Calculated properties

DFT-PBEsol gives Sr2Ga3Al (space group P-6m2) a formation energy of -0.4 eV per atom. DFT-PBEsol predicts that hcp cobalt (-2% uniaxial strain along [1-100]) has a volume of 10 Å³ per atom. In the lab, unstrained Co (P63/mmc) shows a volume of 11.07 Å³/atom (diffraction). TASK gives wurtzite boron phosphide (-2% biaxial strain in the (0001) plane) a calculated band gap of 1.0 eV. As measured, unstrained BP (F-43m) has a band gap of 2.1 eV. vdW-DF3-opt2 gives AuAgSe4 (space group P2/c, #13) a volume of 23 Å³ per atom. TM gives alpha-titanium (-1.2% biaxial strain in the (10-10) plane) a volume of 17 Å³ per atom. Measurements on unstrained Ti (P63/mmc) find a volume of 17.66 Å³/atom (diffraction). DFT-HSE06 predicts that ZnGePSb (space group Cc, #9) has a mean distance from Sb to its 4 nearest neighbours of 2.638 Å. DFT (LDA) gives CuSc2ZrO (space group P4/mmm, #123) an elastic constant C33 of 312.1 GPa, an elastic constant C44 of 64.27 GPa, a Poisson's ratio (Hill average) of 0.259, a longitudinal speed of sound in a polycrystal of 6.593 km/s, a transverse speed of sound in a polycrystal of 3.759 km/s and an elastic Debye temperature of 499.2 K. PET-OMAD-S (machine-learned potential) predicts that ZrTi2TaN4 (space group R3m, #160) has a bulk modulus of 264 GPa. BLYP gives AgGaSe2O8 (space group C2/m, #12) (remark: doubtful: it includes the strain energy of another functional's geometry) a formation energy of -0.3 eV per atom. AM05 gives HfTa2Ru3 (space group P4/mmm, #123) (remark: doubtful: it includes the strain energy of another functional's geometry) a formation energy of -0.4 eV per atom. DFT-PBEsol predicts that Ir4NiAu (space group P4/mmm) has a lowest optical phonon at the zone centre (negative if imaginary) of 59.50 cm⁻¹. DFT-r2SCAN predicts that Mg2Zn2STe3 (space group Pmm2) has a lowest optical phonon at the zone centre (negative if imaginary) of 49.08 cm⁻¹.